{"compound": "Gd2TaSnC2", "space_group": "P63/mmc", "method": "DFT (r2SCAN)", "compression modulus [GPa]": 124}
{"compound": "Mn3Rh4PdAgIn3", "space_group": "P21", "method": "DFT (r2SCAN)", "compression modulus [GPa]": 149}
{"compound": "Sr2ZrGe4O12", "space_group": "P4/nbm", "method": "DFT (r2SCAN)", "compression modulus [GPa]": 131}
{"compound": "Mg2RuH6", "space_group": "Fm-3m", "method": "r2SCAN+rVV10", "compression modulus [GPa]": 83}
{"compound": "Mn3FeAl4", "space_group": "P4/mmm", "method": "DFT (r2SCAN)", "compression modulus [GPa]": 105}
{"compound": "Ti2Sb3S4", "space_group": "P21/m", "method": "r2SCAN+D4", "compression modulus [GPa]": 35}
{"compound": "Sr6Cd2As2S5", "space_group": "R-3m", "method": "r2SCAN+rVV10", "compression modulus [GPa]": 54}
{"compound": "Y3NiPd", "space_group": "R3", "method": "DFT (r2SCAN)", "compression modulus [GPa]": 66}
{"compound": "hessite (silver telluride)", "method": "r2SCAN+rVV10", "compression modulus [GPa]": 38, "observed": "bulk modulus = 66.48 GPa (monoclinic beta-Ag2Te, powder, 300 K, high-pressure XRD)"}
{"compound": "RbNa2Tl2In2I7", "space_group": "I4/mmm", "method": "DFT (r2SCAN)", "compression modulus [GPa]": 14}
{"compound": "Si2O3S2", "space_group": "C2/c", "method": "DFT (r2SCAN)", "compression modulus [GPa]": 27}
{"compound": "NaSr3SiS3", "space_group": "P-1", "method": "DFT (r2SCAN)", "compression modulus [GPa]": 41}
{"compound": "LiMgB3C3", "space_group": "R-3c", "method": "DFT (r2SCAN)", "compression modulus [GPa]": 158}
{"compound": "MgZn3Se4", "space_group": "P-43m", "method": "DFT (r2SCAN)", "compression modulus [GPa]": 61}
{"compound": "ThNiGe2", "space_group": "Cmcm", "method": "DFT (r2SCAN)", "compression modulus [GPa]": 126}
{"compound": "Cs2PbC14Bi6", "space_group": "Pm", "method": "r2SCAN+rVV10", "compression modulus [GPa]": 48}
{"compound": "LuAlO3 (LuAP)", "space_group": "R3c", "method": "DFT (r2SCAN)", "compression modulus [GPa]": 168}
{"compound": "NaNi2CoO6", "space_group": "C2/m", "method": "r2SCAN+U+rVV10", "compression modulus [GPa]": 83}
{"compound": "In4SiTe3Se", "space_group": "Pa-3", "method": "r2SCAN+rVV10", "compression modulus [GPa]": 33}
{"compound": "Cd9In14GeS32", "space_group": "R3m", "method": "DFT (r2SCAN)", "compression modulus [GPa]": 72}
{"compound": "K8Zr18N27", "space_group": "P-3m1", "method": "DFT (r2SCAN)", "compression modulus [GPa]": 129}
{"compound": "ScIn3S6", "space_group": "R3", "method": "DFT (r2SCAN)", "compression modulus [GPa]": 84}
{"compound": "HfRuIrIn", "space_group": "F-43m", "method": "DFT (r2SCAN)", "compression modulus [GPa]": 215}
{"compound": "WBO4", "space_group": "I41/amd", "method": "r2SCAN+U", "compression modulus [GPa]": 277}